| Compound | Symmetry | Functional | Cell volume per atom [Å³ per atom] | experimental value |
|---|---|---|---|---|
| matlockite-type BaFI | No. 129 | DFT-PBE | 29.1 | volume 28.74 Å³/atom (diffraction) |
| MgNiO2 | R-3m | DFT-PBEsol | 9.1 | - |
| tetragonal Mg$_{8}$LaPr$_{3}$ | No. 115 | PET-OMat-S (machine-learned potential) | 27.7 | - |
| triclinic ordered Ti$_{0.5}$Zr$_{0.5}$Sn$_{0.5}$Si$_{0.5}$O$_{4}$ | No. 2 | rigid-ion Morse (force field) | 10.8 | - |
| orthorhombic ordered Sn$_{0.5}$Si$_{0.5}$ | No. 36 | DFT-r2SCAN | 27.2 | - |
| orthorhombic ordered Hf$_{2}$ZrAl$_{0.25}$Ga$_{0.75}$ | No. 42 | PET-OMat-S (machine-learned potential) | 20.9 | - |
| orthorhombic Ag$_{2}$CuSn | No. 31 | PET-MAD-S 1.6 (machine-learned potential) | 17.3 | - |
| L12 Ti$_{3}$Al | - | MACE-MPA-0 (machine-learned potential) | 16.6 | Ti3Al (P63/mmc): volume 16.72 Å³/atom (300 K, diffraction) |
| orthorhombic ordered InAs$_{0.125}$P$_{0.125}$Sb$_{0.75}$ | No. 44 | WC | 33.1 | - |
| monoclinic RuPdSi$_{2}$ | No. 4 | DFT-PBEsol | 13.1 | - |
| rhombohedral Au$_{4}$Al | No. 166 | PET-OMat-S (machine-learned potential) | 17.8 | Au4Al (P213): volume 16.59 Å³/atom (diffraction) |
| orthorhombic ordered Na$_{0.5}$Li$_{0.5}$Ba$_{0.5}$Ca$_{2.5}$N | No. 38 | PET-OMAD-S (machine-learned potential) | 30.2 | - |
| monoclinic SbTaSe$_{4}$ | No. 8 | DFT (LDA) | 23.7 | - |
| ZnCdO2 | P4/mmm | DFT-r2SCAN | 11.6 | - |
| Sn3Ge3Se2STe3 | Cm | DFT-r2SCAN | 27.9 | - |
| rock-salt YbSe | - | DFT-PBE | 25.7 | volume 26.09 Å³/atom (diffraction) |
| Cr | Im-3m | PET-OMat-S (machine-learned potential) | 11.6 | volume 11.99 Å³/atom (diffraction) |
| Nb | - | SevenNet-0 (machine-learned potential) | 18.3 | volume 17.98 Å³/atom (diffraction) |
| monoclinic ordered In$_{0.5}$Ga$_{0.5}$P$_{0.75}$Sb$_{0.25}$ | No. 6 | PET-OMat-S (machine-learned potential) | 25.7 | - |
| CdZnAl4O8 | F-43m | DFT (LDA) | 9.8 | - |
| Ta2NbVN4 | Amm2 | DFT-r2SCAN | 10.3 | - |
| spinel CdGa$_{2}$O$_{4}$ | No. 227 | DFT-PBEsol | 11.5 | - |
| orthorhombic Co$_{2}$Ni$_{2}$Cu | No. 71 | DFT-PBEsol | 10.6 | - |
| Y3InP3N | P4/mmm | DFT-r2SCAN | 20.8 | - |